Computed values

At the DFT (PBEsol) level, Na4Be4AsP3 (space group #44) (remark: without LO-TO splitting) shows a highest optical phonon frequency at Γ of 665 cm^-1.

At the PBEsol+D3(BJ) level, silicon ditelluride (space group #72) (remark: doubtful: it relaxed to a cell whose proportions differ from the given one's by over 8%) shows a calculated energy band gap of 0.0 eV.

According to PET-OMat-S (machine-learned potential), Ti3Pt2NiGa3 (space group P-62m) (remark: without LO-TO splitting) has a highest optical phonon frequency at Γ of 270 cm^-1.

According to SevenNet-0 (machine-learned potential), Ca2TaNO3 (space group Cmcm) (remark: without LO-TO splitting) has a highest optical phonon frequency at Γ of 869 cm^-1.

At the BEEF-vdW level, TiPdPtIn (space group F-43m) shows a cell volume per atom of 17 A^3/atom.

At the HSE06 hybrid DFT level, HgCd2SSe2 (space group #8) shows a cell volume per atom of 28 A^3/atom.

According to PET-OMAD-S (machine-learned potential), Sn8SSe6Te (space group Cmmm) has an enthalpy of formation of -0.4 eV per atom.

According to DFT (PBEsol), SnGeS4 (space group #65) has a density of states N(E) averaged over approximately E_F ± 0.2 eV of 0.154 states/eV per atom.

According to DFT (PBEsol), Au10InSn (space group #12) has a cell volume per atom of 18 A^3/atom.

According to DD-r²SCANH, Zn4InGaO7 (space group #194) (+2.4% biaxial strain in the (0001) plane) has a calculated direct gap E_g,dir of 3.649 eV.

According to HSE06 hybrid DFT, rutile titanium dioxide has a calculated energy band gap of 3.4 eV. Measurements on it find a band gap of 3.06 eV (rutile, direct).

According to LAK, YCuAl (space group #189) has a density of states N(E) averaged over approximately E_F ± 0.2 eV of 0.492 states/eV per atom.

According to r2SCAN meta-GGA, Au2Cu2SnSb (space group #107) (-1% biaxial strain in the (001) plane) (remark: without LO-TO splitting) has a highest optical phonon frequency at Γ of 170 cm^-1.

At the DD-r²SCANH level, Au2Tl2I3Br5 (space group #1) shows a calculated energy band gap of 1.3 eV.

According to r²SCAN+D3(BJ), Zn2Ge2PAs3 (space group #5) has a cell volume per atom of 22 A^3/atom.

According to optB88-vdW, Sc3Ni (space group #71) has a density of states N(E) averaged over approximately E_F ± 0.4 eV of 1.054 states/eV per atom.

According to MACE-MPA-0 (machine-learned potential), MgCo2Al3 (space group P4/mmm) has a bulk modulus B of 106 GPa.

According to r2SCAN meta-GGA, Ag2Rh5 (space group #139) (+3% uniaxial strain along [001], other dimensions held) (remark: without LO-TO splitting) has a highest optical phonon frequency at Γ of 218 cm^-1.

At the DFT-LDA level, hexagonal diamond silicon (-1% biaxial strain in the (11-20) plane) shows a cell volume per atom of 20 A^3/atom. Experimentally, unstrained Si (Fd-3m) has a volume of 20.02 Å³/atom (298 K, diffraction).

According to r2SCAN meta-GGA, InAlWO6 (space group #163) (+3% biaxial strain in the (0001) plane, other dimensions held) has a total (electronic + ionic) dielectric constant of 31.

At the PET-OMAD-S (machine-learned potential) level, Hg2Cd2SeTe3 (space group #42) shows an enthalpy of formation of -0.3 eV per atom.

At the r2SCAN meta-GGA level, BaZnO2 (space group P3121) (-2.4% uniaxial strain along [0001]) shows a total (electronic + ionic) dielectric constant of 13.

At the r2SCAN meta-GGA level, Al2SSe2 (space group #9) (+2% biaxial strain in the (010) plane) (remark: without LO-TO splitting) shows a highest optical phonon frequency at Γ of 488 cm^-1.

At the r²SCAN+rVV10 level, FeHfF6 (space group #166) shows a cell volume per atom of 17 A^3/atom.

According to r²SCANh, NbRhSn (space group F-43m) (+0.75% uniaxial strain along [111]) has a calculated energy band gap of 1.4 eV.

At the BEEF-vdW level, BaFeO3 (space group #221) (-1.5% biaxial strain in the (001) plane) (remark: without LO-TO splitting) shows a highest optical phonon frequency at Γ of 440 cm^-1.

According to PET-OMat-S (machine-learned potential), SrHSBr (space group #186) (remark: without LO-TO splitting) has a highest optical phonon frequency at Γ of 2631 cm^-1.

According to PET-MAD-S 1.6 (machine-learned potential), InGaPSb (space group #11) (remark: without LO-TO splitting) has a highest optical phonon frequency at Γ of 309 cm^-1.

According to GFN1-xTB (tight binding), B3N2P (space group I-4m2) (-1.6% uniaxial strain along [110]) has a cell volume per atom of 8 A^3/atom.

According to MGGAC, FrMnBr3 (space group P63/mmc) (remark: not the ground state) has an electron effective mass of 1.66 mₑ.

According to DFT (PBEsol), Hf4ZnSnN2 (space group P-6m2) has a wavenumber of the lowest-lying optical phonon at the Brillouin zone centre (negative if imaginary) of 50.56 cm^-1, a phonon-limited basal-plane resistivity at 300 K of 20.88 micro-ohm cm, a phonon resistivity ρ_ph parallel to c at T = 300 K of 110.6 micro-ohm cm, an electron-phonon coupling strength λ of 0.336 and a 300 K electron mean free path of 6.836 nm.

According to DFT-LDA, Ag2BiGaTe4 (space group I-4) has an electron effective mass of 0.27 mₑ.